Formula, Symmetry, Functional, Result, measured
Lu(BF4)F2, Pbca, HSE, computed minimum direct band gap 9.88 eV, -
nickel(II) chromate, P2/c, HSE, computed minimum direct band gap 1.34 eV, -
Ba2ZnS3, Pnma, HSE, computed minimum direct band gap 2.94 eV, "band gap = 3.18 eV (powder, optical absorption spectrum)"
PdSiS3, Pmma, HSE, computed minimum direct band gap 2.54 eV; D_calc 2.96 g/cm^3, -
demicheleite-(Cl) (bismuth thiochloride), Pnma, HSE, computed minimum direct band gap 2.53 eV, band gap = 1.89 eV (experimental value quoted from Springer Materials)
SrZnPF, P4/nmm, HSE, computed minimum direct band gap 1.72 eV; D_calc 4.58 g/cm^3; E_hull (compound itself excluded from the hull) 6 meV per atom, -
rocksalt silver monobromide, Fm-3m, HSE, computed minimum direct band gap 3.83 eV, "AgBr (phase not stated): smallest direct gap = 4.44 eV (4.2 K, exciton peak plus binding energy, optical absorption)"
KCuS, Cmcm, HSE, computed minimum direct band gap 3.41 eV, -
PbSiO4, I41/amd, HSE, computed minimum direct band gap 2.10 eV; D_calc 7.23 g/cm^3; E_hull (compound itself excluded from the hull) 177 meV per atom, -
LaCd2SbO6, Cm, HSE, computed minimum direct band gap 3.14 eV; D_calc 7.16 g/cm^3, -
Ba2ZnTeO6, R-3m, HSE, computed minimum direct band gap 4.06 eV; D_calc 6.64 g/cm^3, -
AsSeI, Pna21, r2SCAN+rVV10, computed minimum direct band gap 1.77 eV, -